LuAl3O6 (R3), neutral Al vacancy (site 2 of 3), 40-atom cell; r2SCAN; total spin moment per cell 3.001 Bohr magnetons; maximum site-projected spin moment 0.385 Bohr magnetons
ordered Cd0.75Hg0.25Te (P-43m); PET-MAD-S 1.6 (machine-learned potential); bulk modulus B 37 GPa
Ge7C (P3m1), Si substituting for Ge (site 5 of 7), 1 in 28; r2SCAN; DOS within ~0.4 eV of E_F 0.107 states/eV per atom
TaVSn2S8, sheet; PBEsol; work function 5.82 eV
LiSbTe2 (R-3m); PBE; theoretical minimum direct energy gap 0.770 eV
Hg3MgO3S (P3m1); PBEsol; atomic volume 18.3 Å³/atom
Ni2Sc2Sn (P4/mbm); PBE; unit cell dimension a 7.114 Å; c-axis lattice parameter 3.404 Å; density ρ 6.285 g/cc; average nearest-neighbor distance 2.631 Å; minimum nearest-neighbour distance 2.482 Å; vs experiment: a = 7.093, c = 3.38 Å (diffraction)
AgAl2Co (110) (P4/mmm), slab thickness = 6.1 Å; MACE-MPA-0 (machine-learned potential); specific surface energy 1.34 J m⁻²
GeSi4 (R3m), neutral Si interstitial, 30-atom cell, Ge-rich; MACE-MPA-0 (machine-learned potential); formation energy E_f 2.83 eV
Bi2GeTe4 (R3m), two-dimensional structure, thickness 1 layer; LDA; cleavage energy E_cl 0.39 J m⁻²
CSZn3 (R32); HSE06@PBE; theoretical largest eigenvalue gap in the neighborhood of the Fermi level 2.422 eV; theoretical gap between the highest occupied and lowest unoccupied levels 2.422 eV
α-BeO (11-20), slab thickness = 10.8 Å; PW91; theoretical band gap E_g 6.04 eV; vs experiment: bulk BeO (P63mc): band gap = 10.6 eV
SnSi5C6 (Cm), Ge substituting for Si (site 1 of 5), 1 in 10; r2SCAN; unit cell dimension a 16.52 Å; b-axis length 3.172 Å; c-axis lattice parameter 5.509 Å; average distance from the dopant site to its 4 nearest neighbors 1.969 Å; change in average atomic volume 1.233 %
CrSiTe3 (R-3), sheet, 2 layers; rev-vdW-DF2; valence band maximum below the vacuum level 5.18 eV
ordered Ga0.25Al0.75N (Cm), cadmium-on-gallium substitution (Cd_Ga) (site 1 of 2), 1/4 substitution; HSEsol; theoretical largest eigenvalue gap in the neighborhood of the Fermi level 3.027 eV; theoretical gap between the highest occupied and lowest unoccupied levels 0.235 eV; total spin moment per cell 1 Bohr magnetons; maximum site-projected spin moment 0.252 Bohr magnetons; vs experiment: Ga0.25Al0.75N (alloy, wurtzite, P63mc): band gap = 5.25 eV (film, 300 K, deep-UV photoluminescence)
ordered PtS0.5SeTe0.5 (P3m1), two-dimensional structure, 2-layer slab; LDA; DOS within ~0.2 eV of E_F 0.264 states/eV per atom